Computed values

Measurements on Ga2S3 (monoclinic, Cc) find a band gap of 3.05 eV (single crystal, 300 K, thermoreflectance). When Ga<sub>2</sub>S<sub>3</sub> in R-3 is calculated with RS-DDH, the calculated smallest direct gap is 1.531 eV.
When unstrained V2O5 (Pmmn) is measured, the smallest direct gap is 2.3 eV (powder, diffuse reflectance). When B-V<sub>2</sub>O<sub>5</sub> (+4.5% shear deformation between [001] and [010]) is calculated with AM05, the calculated smallest direct gap is 1.514 eV.
When Ca<sub>4</sub>SnN<sub>4</sub> in P-1 (using the Ca<sub>4</sub>TiN<sub>4</sub> cell parameters) is calculated with DFT-HSE06, the calculated smallest direct gap is 2.231 eV.
We ran DD-r²SCANH on Cs<sub>2</sub>TiSe<sub>3</sub> in Cmcm (using the Cs<sub>2</sub>ZrSe<sub>3</sub> cell parameters) and found that its calculated smallest direct gap is 2.887 eV.
We ran DFT-HSE06 on ordered In<sub>0.5</sub>Al<sub>0.5</sub>Sb in P-4m2 (under 1 GPa) and found that its calculated smallest direct gap is 1.339 eV.
When K<sub>2</sub>PtS<sub>2</sub> in Cmc2<sub>1</sub> (under 3 GPa) is calculated with DFT-HSE06, the calculated smallest direct gap is 2.979 eV.
When CsKPdCl<sub>4</sub> in Pmmm (biaxially strained by +3% in the (001) plane) is calculated with LAK, the calculated smallest direct gap is 2.044 eV.
When CsKRb<sub>2</sub>Li<sub>4</sub>Te<sub>4</sub> in I4mm (biaxially strained by -1.5% in the (001) plane) is calculated with rev-vdW-DF2, the calculated smallest direct gap is 2.187 eV.
We ran DFT-HSE06 on LiThNSe in R-3m and found that its calculated smallest direct gap is 2.906 eV.
When Ca<sub>2</sub>TeH<sub>2</sub> in I4/mmm is calculated with r²SCAN-L, the calculated smallest direct gap is 1.993 eV.
When TeS<sub>2</sub> in C2 (biaxially strained by +3.6% in the (100) plane) is calculated with rev-vdW-DF2 (remark: doubtful: it relaxed to a cell whose proportions differ from the given one's by over 8%), the calculated smallest direct gap is 0.704 eV.
We ran DSH on SrCdBiF in P4/nmm (-2% uniaxial strain parallel to [110]) and found that its calculated smallest direct gap is 1.051 eV.
We ran MVS on NaAg<sub>3</sub>TiS<sub>4</sub> in P-43m and found that its calculated smallest direct gap is 2.111 eV.
When Rb<sub>2</sub>Na<sub>2</sub>HfTe<sub>4</sub> in C222 is calculated with r²SCAN+D3(BJ), the calculated smallest direct gap is 2.230 eV.
We ran DFT-HSE06 on Cd<sub>5</sub>SSe<sub>3</sub>Te in R3m (-2.4% uniaxial strain parallel to [11-20]) and found that its calculated smallest direct gap is 0.663 eV, its total energy per atom referenced to zero strain is 2.564 meV per atom and its stress along the uniaxial loading direction (positive for tension) is -1.163 GPa.
When SnGe<sub>2</sub>S<sub>6</sub> in Fdd2 is calculated with RS-DDH, the calculated smallest direct gap is 3.979 eV.
When K2InCl5 in C2 is calculated with mBEEF, the calculated smallest direct gap is 4.360 eV.
When ordered Ge<sub>0.5</sub>Si<sub>0.5</sub>O<sub>2</sub> in Cmmm (biaxially strained by -1% in the (001) plane) is calculated with GLLB-SC, the calculated smallest direct gap is 5.681 eV.
We ran DFT-HSE06 on RbCu3OSe in P3m1 and found that its calculated smallest direct gap is 2.556 eV.
We ran PBE0 on α-GeTe (under 1 GPa) and found that its calculated smallest direct gap is 1.562 eV.
When K<sub>2</sub>In<sub>2</sub>SiGe<sub>3</sub>O<sub>12</sub> in P1 is calculated with DFT (LDA), the calculated smallest direct gap is 2.768 eV.
We ran r²SCAN+D3(BJ)-ATM+SOC on GeTiO4 in Cc (+2% biaxial strain in the (100) plane, other dimensions held) and found that its calculated smallest direct gap is 4.801 eV.
We ran HISS on Rb<sub>2</sub>GeCl<sub>2</sub>Br<sub>4</sub> in C2/m and found that its calculated smallest direct gap is 2.434 eV.
When In<sub>2</sub>SbPS<sub>6</sub> in Pmn2<sub>1</sub> is calculated with DFT-HSE06, the calculated smallest direct gap is 1.805 eV.
We ran DFT-HSE06 on AgNaCdSiS<sub>4</sub> in I-4 and found that its calculated smallest direct gap is 2.932 eV, its m<sub>h</sub>* (harmonic average over directions) is 1.224 mₑ, its Hill-averaged shear modulus G<sub>H</sub> is 16.34 GPa, its Hill-averaged Young's modulus is 44.16 GPa, its elastic tensor component C<sub>11</sub> is 64.11 GPa and its elastic tensor component C<sub>12</sub> is 44.64 GPa.
We ran DSH on Rb<sub>2</sub>Na<sub>2</sub>SeTe in P4mm (using the Cs<sub>2</sub>Na<sub>2</sub>SeTe cell parameters) and found that its calculated smallest direct gap is 3.351 eV.
When ordered Sr<sub>0.5</sub>Ca<sub>0.5</sub>I<sub>2</sub> in P2/m is calculated with TASK, the calculated smallest direct gap is 5.397 eV.
In experiments on In0.5Al0.5P (alloy, F-43m), the smallest direct gap is 2.69 eV (film, 5 K). When CuPt-ordered In<sub>0.5</sub>Al<sub>0.5</sub>P in R3m (+2% axial strain along [0001] at fixed cross-section) is calculated with DFT-r2SCAN, the calculated smallest direct gap is 1.882 eV.
When SrPb<sub>2</sub>O<sub>2</sub>F<sub>2</sub> in C2/m is calculated with DFT (LDA), the calculated smallest direct gap is 2.332 eV.
When KAgGeCl<sub>6</sub> in F-43m is calculated with r²SCAN+rVV10, the calculated smallest direct gap is 1.990 eV.
When SrCdO2 in R-3m is calculated with PBE0, the calculated smallest direct gap is 4.229 eV.
When KCa2InCl6 in R3 is calculated with DFT-r2SCAN, the calculated smallest direct gap is 4.143 eV.